Calculated properties

PBEsol run on hexagonal Na3Sb in P6_3/mmc, #194 finished: E_form = -0.43 eV per atom [observed: formation enthalpy -219.5 kJ/mol (298 K)]
r2SCAN run on ferroelectric orthorhombic ZrO2(100) slab, 13.3 Å thick (remark: doubtful: it includes the strain energy of another functional's geometry) finished: surface formation energy = 1.49 J m⁻² [observed: ZrO2 (amorphous): mean surface energy 0.7 J/m² (surface enthalpy, derived from experimental data)]
PBEsol run on orthorhombic HfPdSi in Pnma, #62 finished: cell parameter a = 6.519 angstrom, b-axis length = 3.852 angstrom, lattice parameter c = 7.518 angstrom [observed: a = 6.57, b = 3.874, c = 7.565 Å (diffraction, on the paper's own axes)]
HSE06@PBE run on WMoS4 in Cm, sheet, 2 layers finished: calculated electronic band gap = 1.79 eV [observed: WMoS4 (alloy, P63/mmc): optical gap 1.87 eV (1 layer, reflectance contrast at room temperature)]
SevenNet-0 (machine-learned potential) run on Li2TaNbO6 in R-3 finished: C44 = 93.69 GPa, Poisson's ratio from the Hill-averaged bulk and shear moduli = 0.235, speed of sound (longitudinal, polycrystalline) = 6.361 km s⁻¹, transverse elastic wave velocity in the polycrystal = 3.744 km s⁻¹, elastic Debye temperature θ_D = 555.4 K
LDA run on monoclinic Ge4SSe2Te in Pm, #6, neutral sulfur antisite on the selenium site (site 1 of 2), supercell size: 32 atoms finished: calculated largest energy gap near the Fermi level = 0.391 eV, calculated occupied-unoccupied gap = 0.391 eV
r2SCAN run on tetragonal Ru2ZnGe in P4/mmm, #123 finished: cell parameter a = 2.995 angstrom, lattice parameter c = 6.026 angstrom, density = 10.45 g/cm3, mean distance to the closest neighbouring atom = 2.576 angstrom, minimum nearest-neighbour distance = 2.553 angstrom
PBE run on orthorhombic Lu2Co5RuB4 in Cmmm, #65 finished: electronic DOS in a window of about ±0.4 eV centered on the Fermi energy = 0.585 states/eV per atom